compound & space group & system & measured & functional & remark & result \\
\hline
Pb2CdSn2S5 & R-3m & - & - & PET-OMat-S (machine-learned potential) & - & enthalpy of formation -0.48 eV per atom \\
NbAlCo4 & F-43m & - & - & r2SCAN meta-GGA & doubtful & bulk modulus 189 GPa \\
YScF6 & Fm-3m & on the lattice of YGaF6 & - & HSE06+BSE & - & binding energy E_b of the lowest-energy direct exciton 2.871 eV; energy of the first bright exciton 7.535 eV; n_BSE(589 nm) 1.510 \\
Al4N3Sb & Cm & - & - & r²SCAN+D3(BJ) & - & mean atomic volume 14.6 Å3/atom \\
Sr2AlNbO6 & I4/m & - & - & HSE06 hybrid DFT & doubtful & CBM effective mass 0.87 m_e \\
hcp Al & P63/mmc & uniaxial strain ε = -0.8% along [0001] & - & GW (G₀W₀@PBEsol) & doubtful: the k-mesh, or the interpolation on it, may be too coarse & density of states N(E) averaged over approximately E_F ± 0.2 eV 0.406 states/eV per atom \\
Pb4SnSe2Te3 & R3m & -4.5% isotropic strain within the (0001) plane & - & HSE06 hybrid DFT & - & calculated energy gap 0.00 eV \\
Y2Ru3Ni & R-3m & - & - & HSE06 hybrid DFT & - & calculated energy gap 0.00 eV \\
AuBr3 & P-1 & at 1.5 GPa & - & HSE06+D3 & - & lattice parameter a 6.260 angstrom; cell parameter along the b axis 6.277 angstrom; length of lattice vector c 6.614 angstrom; volumetric mass density 6.227 g/cc; average nearest-neighbor distance 2.418 angstrom; distance from gold to the closest atom in its first coordination shell 2.401 angstrom \\
MgRh5 & P-62m & using the MgCu5 cell parameters & - & r2SCAN meta-GGA & - & density of states N(E) averaged over approximately E_F ± 0.2 eV 0.822 states/eV per atom; polarization-averaged intraband plasma energy 3.638 eV; bare in-plane plasma frequency ω_p,ab 3.354 eV; c-axis unscreened plasma energy 4.148 eV; product of resistivity and electron mean free path, averaged over directions 14.04 10⁻¹⁶ Ω m²; product of resistivity and electron mean free path in the ab plane 15.96 10⁻¹⁶ Ω m² \\
Sn2Ge3S2Te3 & Cm & uniaxial strain ∥ [100]: +1%, transverse dimensions constant & - & r2SCAN meta-GGA & - & lowest optical-branch frequency at the BZ center (negative for an imaginary mode) 34.29 cm⁻¹ \\
TaNiCu4 & F-43m & using the TaPtCu4 cell parameters & - & HSE06 hybrid DFT & - & density of states N(E) averaged over approximately E_F ± 0.2 eV 0.447 states/eV per atom \\
ScGaAl2N4 & P2/m & - & - & HSE06 hybrid DFT & - & mean atomic volume 9.3 Å3/atom \\
InS & R-3m & - & InS (Pnnm): volume = 23.29 Å³/atom (diffraction) & r²SCAN+D3(BJ) & - & mean atomic volume 26.5 Å3/atom \\
beta-Sn3N4 & P63/m & - & - & PET-MAD-S 1.6 (machine-learned potential) & - & mean atomic volume 16.8 Å3/atom \\
Ba2Al3GaSe8 & Pm & - & - & DFT (PBEsol) & - & bulk modulus 31 GPa \\
rutile SnO2 & - & - & volume = 11.91 Å³/atom (diffraction) & DFT-LDA & - & mean atomic volume 11.7 Å3/atom \\
BaVO2H & P4/mmm & - & - & r²SCAN+rVV10 & - & density of states N(E) averaged over approximately E_F ± 0.2 eV 0.342 states/eV per atom; spin polarisation of the electronic states near the Fermi level 100 %; max. atomic spin moment m_s 1.818 Bohr magnetons \\
Zn4S3Te & Cm & - & - & DD-RSH-CAM & - & calculated energy gap 2.33 eV \\
Mg2Sc2Pt4B & I4/mmm & - & - & DFT (PBEsol) & - & mean atomic volume 15.9 Å3/atom \\
K3SeO4H & P-43m & - & - & DFT (PBEsol) & - & static dielectric constant 6.1 \\
ZrTiZn2Si4 & P4mm & - & - & r2SCAN meta-GGA & - & mean atomic volume 15.0 Å3/atom \\
Zn4GaGe & Pmmm & - & - & PET-OMat-S (machine-learned potential) & doubtful: it relaxed to a cell whose proportions differ from the given one's by over 8% & mean atomic volume 17.1 Å3/atom \\
LaNbSe4 & P2/c & - & - & r²SCAN+D3(BJ) & doubtful & mean high-frequency relative permittivity 11.23; directionally averaged long-wavelength refractive index 3.351 \\
Hf3TiIr4 & Imm2 & -1.5% biaxial strain in the (100) plane & - & r2SCAN meta-GGA & without LO-TO splitting & top zone-centre optical mode 240 cm⁻¹ \\
RuPSe & P21/c & - & - & PET-OMat-S (machine-learned potential) & - & mean atomic volume 16.6 Å3/atom \\
Si4Ge3Sn & Pm & - & - & DFT (PBEsol) & - & lowest optical-branch frequency at the BZ center (negative for an imaginary mode) 45.53 cm⁻¹ \\
Al2Se3 & Cc & -2% isotropic strain within the (001) plane & - & DFT (PBEsol) & - & lowest optical-branch frequency at the BZ center (negative for an imaginary mode) 49.39 cm⁻¹; mean high-frequency relative permittivity 6.570; directionally averaged long-wavelength refractive index 2.563 \\
La2Pd2PBiO2 & P4mm & at 5 GPa & - & HSE06 hybrid DFT & - & mean atomic volume 18.5 Å3/atom \\
SrPdAuSi2 & I-4m2 & uniaxial strain ε = -2.4% along [110] & - & PBEsol+DMFT & - & largest persistent d-electron local moment in the paramagnet 0.003 Bohr magnetons; largest instantaneous d-shell moment m_inst 0.679 Bohr magnetons; quasiparticle mass enhancement 1.005 \\
Sr2CaAl & P4mm & - & - & HSE06 hybrid DFT & - & bulk modulus 19 GPa \\
Ti3S2Te4 & P3m1 & at 4 GPa & - & r²SCAN+rVV10 & without LO-TO splitting & top zone-centre optical mode 351 cm⁻¹ \\